First-principles data

Formula & Symmetry & System & Theory & Remark & Result & observed \\
\hline
hexagonal AgCu$_{7}$ & No. 187 & at 3 gigapascals & DFT (PBEsol) & - & density of states within about 0.2 eV of the Fermi level 0.316 states/eV per atom & - \\
HfTi5C4 & P3m1 & - & OFR2 & - & density of states within about 0.2 eV of the Fermi level 0.322 states/eV per atom & - \\
cubic HfPdFeGa & No. 216 & - & SCAN & not the ground state & density of states within about 0.2 eV of the Fermi level 0.464 states/eV per atom; mean Fermi velocity 4.156 10⁵ m/s; spin polarisation near the Fermi level 13.44 %; largest spin moment on one atom 1.453 μB & - \\
monoclinic Fe$_{3}$Co$_{2}$ & No. 15 & - & r2SCAN meta-GGA & - & density of states within about 0.2 eV of the Fermi level 1.477 states/eV per atom & - \\
tetragonal BaFe$_{2}$Se$_{4}$ & No. 87 & - & DFT (PBEsol) & not the ground state & density of states within about 0.2 eV of the Fermi level 0.733 states/eV per atom; spin polarisation near the Fermi level -26.03 %; largest spin moment on one atom 0.611 μB & ordered moment 2.09 μB (for Fe, at 2 K, by neutron diffraction, on a powder) \\
monoclinic SnReS$_{2}$Se$_{2}$ & No. 12 & - & rVV10 & doubtful: it relaxed to a cell whose proportions differ from the given one's by over 8% & density of states within about 0.2 eV of the Fermi level 0.651 states/eV per atom; spin polarisation near the Fermi level 30.41 %; largest spin moment on one atom 0.910 μB & - \\
monoclinic Ag$_{2}$HgPbS$_{2}$Te$_{2}$ & No. 5 & - & DFT (PBEsol) & - & density of states within about 0.2 eV of the Fermi level 0.253 states/eV per atom & - \\
orthorhombic Mg$_{5}$Pt$_{3}$ & No. 65 & - & HSE06 hybrid DFT & - & density of states within about 0.2 eV of the Fermi level 0.247 states/eV per atom & - \\
orthorhombic TiNi$_{5}$ & No. 65 & +0.75% (001) biaxial strain & HSE06 hybrid DFT & - & density of states within about 0.2 eV of the Fermi level 0.470 states/eV per atom; energy relative to the unstrained cell 1.095 meV/atom; mean in-plane stress, positive in tension 1.942 GPa & - \\
tetragonal EuAgSF & No. 129 & - & PBEsol+SOC & doubtful: the average over energy may be far from the value at the Fermi level itself, and can even change the other way & density of states within about 0.2 eV of the Fermi level 1.406 states/eV per atom & - \\
Au4In3Sb3 & P3m1 & - & r2SCAN meta-GGA & - & density of states within about 0.2 eV of the Fermi level 0.343 states/eV per atom & - \\
BaBiO3 & Pm-3m & at 6 GPa & DFT-LDA & - & density of states within about 0.2 eV of the Fermi level 0.148 states/eV per atom & - \\
tetragonal CoNi$_{2}$Zn & No. 123 & - & HSE06 hybrid DFT & - & density of states within about 0.2 eV of the Fermi level 0.389 states/eV per atom; spin polarisation near the Fermi level -56.96 %; largest spin moment on one atom 2.017 μB & - \\
orthorhombic SbAl$_{2}$NAs$_{2}$ & No. 44 & constrained to the SbGa$_{2}$NAs$_{2}$ lattice & r2SCAN meta-GGA & - & density of states within about 0.2 eV of the Fermi level 0.294 states/eV per atom & - \\
rhombohedral perovskite LaNiO$_{3}$ & - & - & MVS & - & density of states within about 0.2 eV of the Fermi level 0.387 states/eV per atom & - \\
rhombohedral Fe$_{3}$Ni$_{2}$ & No. 166 & - & HSE06 hybrid DFT & - & density of states within about 0.2 eV of the Fermi level 0.327 states/eV per atom; spin polarisation near the Fermi level -35.17 %; largest spin moment on one atom 3.259 μB & Fe0.6Ni0.4 (alloy, Fm-3m): ordered moment 2.44 μB (polycrystal, for Fe, 298 K, disordered, neutron scattering) \\
D019 V$_{3}$Sn & - & - & SG4 & - & density of states within about 0.2 eV of the Fermi level 1.342 states/eV per atom & - \\
trigonal Na$_{2}$TiN$_{2}$ & No. 164 & - & WC & - & density of states within about 0.2 eV of the Fermi level 0.246 states/eV per atom & - \\
tetragonal Cr$_{8}$Co & No. 139 & +4.5% (001) biaxial strain, out-of-plane dimension fixed & DFT (PBEsol) & - & density of states within about 0.2 eV of the Fermi level 1.027 states/eV per atom; spin polarisation near the Fermi level 13.86 %; largest spin moment on one atom 1.450 μB; energy relative to the unstrained cell 79.00 meV/atom; mean in-plane stress, positive in tension 23.04 GPa & - \\
tetragonal BaMg$_{2}$LaCu & No. 123 & - & BEEF-vdW & - & density of states within about 0.2 eV of the Fermi level 1.027 states/eV per atom & - \\
BaAu2Al2 & C2/m & at 0.5 GPa & MS2 & - & density of states within about 0.2 eV of the Fermi level 0.635 states/eV per atom; enthalpy relative to the P4/nmm structure 51.59 meV/atom & - \\
cubic Pt$_{3}$Al & - & -1.6% (110) biaxial strain & PBEsol+SOC & - & density of states within about 0.2 eV of the Fermi level 0.642 states/eV per atom; mean Fermi velocity 3.600 10⁵ m/s & - \\
tetragonal HfTa$_{7}$ & No. 123 & - & GAM & - & density of states within about 0.2 eV of the Fermi level 1.422 states/eV per atom & - \\
tetragonal Ti$_{2}$CrN$_{3}$ & No. 139 & -1.5% (001) biaxial strain & LAK & - & density of states within about 0.2 eV of the Fermi level 0.434 states/eV per atom; spin polarisation near the Fermi level -0.66 %; largest spin moment on one atom 2.583 μB; energy relative to the unstrained cell 8.630 meV/atom; mean in-plane stress, positive in tension -10.14 GPa & - \\